According to PBEsol, rhombohedral PdCo2RhO6 (#146) (R3 order with 25% unlike pairs) has an average DOS within approximately ±0.4 eV of the Fermi level of 0.486 states/eV per atom, a spin polarization P close to the Fermi level of 14.06 % and a highest spin magnetic moment among all atomic sites of 0.333 μ_B.
At the BKS (force field) level, SiO2 (I41/amd) (-1% uniaxial strain along [100]) shows a volume of 20.4 A^3/atom. Experiment gives unstrained SiO2 (P3221) a volume of 12.55 Å³/atom (diffraction).
At the PBEsol level, tetragonal Ru3Co2 (#139) shows an average DOS within approximately ±0.2 eV of the Fermi level of 1.309 states/eV per atom, a spin polarization P close to the Fermi level of -7.57 %, a highest spin magnetic moment among all atomic sites of 1.192 μ_B, a magnetocrystalline anisotropy energy E_MCA (positive favors an easy axis) of -0.038 meV/atom, a magnetocrystalline anisotropy energy density (positive for an easy axis) of -0.503 MJ/m³ and an orbital magnetic moment of the most magnetic element of 0.048 μ_B.
At the PBEsol+D3(BJ) level, trigonal Ga3Se2S (#156) (+1.5% biaxial strain in the (0001) plane) shows an orientationally averaged effective hole mass (harmonic average) of 0.169 m₀, an E_strain of 3.532 meV/atom and an average in-plane normal stress (+ tensile, − compressive) of 1.780 GPa.
According to PBEsol, tetragonal Ti2SiGeO8 (#119) has a lowest q = 0 optical phonon frequency ν_opt (minus sign if imaginary) of 120.4 cm-1, a relative permittivity ε_r (electronic contribution, averaged over directions) of 5.956, a n_avg (long-wavelength limit, mean over directions) of 2.440 and a birefringence (n_e − n_o) of 0.016.
According to HSE03, orthorhombic AgGaTeS (#24) (on the lattice of AgInTeS) has a calculated minimum direct band gap of 0.954 eV.
At the LDA level, orthorhombic MoRu3 (#25) (+1% uniaxial strain along [010]) shows an average DOS within approximately ±0.2 eV of the Fermi level of 0.928 states/eV per atom and an average v_F of 4.539 10⁵ m/s.
At the r2SCAN+D3(BJ) level, cinnabar (mercuric sulfide) (#154) shows a calculated energy gap of 1.68 eV. Experimentally, it has a band gap of 2.1 eV (red HgS).